DFT results

Within HSE06, Ag₃Hg₂In₃Te₈ (P4̄) is found to have a calculated E_g^dir of 0.69 eV and a calculated E_g^SOC of 0.44 eV. Within HSE06, RbTe₄ (Pbcm) is found to have a calculated E_g^dir of 1.00 eV and a calculated E_g^SOC of 0.77 eV. KZnSb (P6̄m2) was studied in HSE06, where its calculated E_g^dir equals 1.32 eV and its calculated E_g^SOC equals 0.98 eV. Within HSE06, Sc₂V₃O₈ (C2/m) is found to have a calculated E_g^dir of 2.15 eV, a crystal density of 4.37 g/cm³ and an energy relative to competing phases of 6 meV atom⁻¹. SiICl₂ (P2₁/c) was studied in HSE06, where its calculated E_g^dir equals 4.66 eV. Within HSE06, Ba₃In₂O₆ (I4/mmm) is found to have a calculated E_g^dir of 2.84 eV. Within HSE06, Ba3PbCl8 (Pm) is found to have a calculated E_g^dir of 5.13 eV and a calculated E_g^SOC of 4.30 eV. AlSiTe₃ (P3̄1m) was studied in HSE06, where its calculated E_g^dir equals 1.86 eV and its calculated E_g^SOC equals 1.46 eV. Within HSE06, RhSbS (P2₁3) is found to have a calculated E_g^dir of 1.83 eV and a calculated E_g^SOC of 1.45 eV. NaSi (C2/c) was studied in HSE06, where its calculated E_g^dir equals 1.77 eV. Within HSE06, Pb₃CdSe₄ (R3̄m) is found to have a calculated E_g^dir of 0.89 eV. delafossite AgScO₂ was studied in HSE06, where its calculated E_g^dir equals 4.15 eV. Na5ReO6 (C2/m) was studied in HSE06, where its calculated E_g^dir equals 3.74 eV. Within HSE06, LuTa₇O₁₉ (P6̄c2) is found to have a calculated E_g^dir of 4.88 eV. Within HSE06, BaSiF6 (R-3m) is found to have a calculated E_g^dir of 10.16 eV and a calculated E_g^SOC of 10.17 eV. LiSr4B3N6 (Im-3m) was studied in HSE06, where its calculated E_g^dir equals 4.16 eV. Within HSE06, InAlO₃ (P6₃/mmc) is found to have a calculated E_g^dir of 4.38 eV. Within r²SCAN+rVV10, Tl₂SnSe₅ (I4/mcm) is found to have a calculated E_g^dir of 0.50 eV. Within HSE06, β-V2O5 (P21/m) is found to have a calculated E_g^dir of 3.21 eV. Measurements on V2O5 (Pmmn) find a smallest direct gap of 2.3 eV (powder, diffuse reflectance). Within HSE06, K2SrF4 (Pbam) is found to have a calculated E_g^dir of 8.11 eV and a calculated E_g^SOC of 8.09 eV. CuSbSe (Pnma) was studied in HSE06, where its calculated E_g^dir equals 0.54 eV and its calculated E_g^SOC equals 0.20 eV. chalcopyrite CdSiAs₂ (I4̄2d) was studied in HSE06, where its calculated E_g^dir equals 1.43 eV. As measured, it has a band gap of 1.6 eV. NaHgAsO4 (Cmcm) was studied in HSE06, where its calculated E_g^dir equals 3.43 eV. Within HSE06, Ca₂Ga₂O₅ (Ima2) is found to have a calculated E_g^dir of 4.02 eV. Within r²SCAN+U, Fe2Mo3O12 (Pbcn) is found to have a calculated E_g^dir of 2.95 eV. CsK₂CoO₂ (I4/mmm) was studied in HSE06, where its calculated E_g^dir equals 2.61 eV. SrLa₂Te₄ (I4̄2d) was studied in HSE06, where its calculated E_g^dir equals 1.90 eV. Cu₂InAlS₄ (I4̄) was studied in HSE06, where its calculated E_g^dir equals 2.11 eV, its crystal density equals 4.11 g/cm³ and its energy relative to competing phases equals 3 meV atom⁻¹. VO₂(B) was studied in HSE06, where its calculated E_g^dir equals 1.76 eV, its crystal density equals 4.07 g/cm³ and its energy relative to competing phases equals -28 meV atom⁻¹. Experiment gives it a density of 4.05 g/cm³ (VO2(B)). Ba₂NbO₃N (Pnma) was studied in HSE06, where its calculated E_g^dir equals 4.16 eV. Within HSE06, Ca2TiSnSi2O10 (P-1) is found to have a calculated E_g^dir of 5.09 eV. Within HSE06, SrCuSeF (P4/nmm) is found to have a calculated E_g^dir of 2.49 eV and a calculated E_g^SOC of 2.41 eV. In the lab, SrCuSeF (P4/nmm) shows an optical gap of 2.8 eV (at an unstated temperature, by optical transmission, on a film) and a band gap of 2.8 eV (film, UV-vis-NIR optical transmission).